Formula	Space group	experimental value	Functional	Remark	Result
corundum-type dititanium trioxide	-	volume = 10.44 Å³/atom (diffraction)	LDA	-	volume 9.9 Å^3/atom
Nd10OSe14	I41/acd	-	r²SCAN+rVV10	-	enthalpy of formation -2.32 eV atom⁻¹
MnPS3	C2/m	band gap = 3.0 eV	B3LYP	it relaxed far from the starting structure	calculated minimum direct energy gap 3.55 eV
geikielite (MgTiO3)	R-3	static permittivity = 16 (ceramic, at 1 MHz)	HSE06+D3	-	static dielectric constant κ 16.8
cubic GaV4S8	F-43m	-	optB86b-vdW	-	enthalpy of formation -1.02 eV atom⁻¹
hexagonal Hf5Sn3	P6_3/mcm	volume = 21.79 Å³/atom (diffraction)	HSE	-	volume 21.9 Å^3/atom
alpha-ThSi2-type lanthanum disilicide	-	a = 4.31 Å	B3LYP	-	cell length a 4.484 angstrom; unit-cell edge length c 13.577 angstrom
orthorhombic antimony selenide iodide	Pnma	formation enthalpy = -22.3 kcal/mol (vapour pressure measurement)	HSE	-	enthalpy of formation -0.34 eV atom⁻¹
orthorhombic CsTbCdSe3	Cmcm	volume = 31.23 Å³/atom (153 K, diffraction)	HSEsol	-	volume 30.9 Å^3/atom
tetragonal Ag3CuS2	I4_1/amd	volume = 18.41 Å³/atom (diffraction)	revPBE	-	volume 20.7 Å^3/atom
cubic cobaltosic oxide	Fd-3m	-	r²SCAN+rVV10	in its own antiferromagnetic order	magnetization M 0.00 μ_B/atom
inverse spinel diiron nickel tetraoxide	Imma	NiFe2O4 (inverse spinel, Fd-3m): saturation moment per atom = 0.343 μB (0 K)	BEEF-vdW	-	magnetization M 0.29 μ_B/atom
Bi4Si3O12	I-43d	optical gap = 4.35 eV (single crystal, transmission cut-off wavelength)	B3LYP	-	calculated band gap E_g 5.65 eV
orthorhombic lithium nickel phosphate	Pnma	volume = 9.81 Å³/atom (diffraction)	B3LYP	-	volume 10.1 Å^3/atom
tetragonal YAg2	I4/mmm	formation enthalpy = -79.8 kJ/mol, or -0.2757 eV/atom (high-temperature direct synthesis calorimetry)	GGA-PBE	-	enthalpy of formation -0.35 eV atom⁻¹
orthorhombic ScSI	Pmmn	-	r²SCAN	-	cell length a 3.924 angstrom; lattice constant b 5.083 angstrom; unit-cell edge length c 9.357 angstrom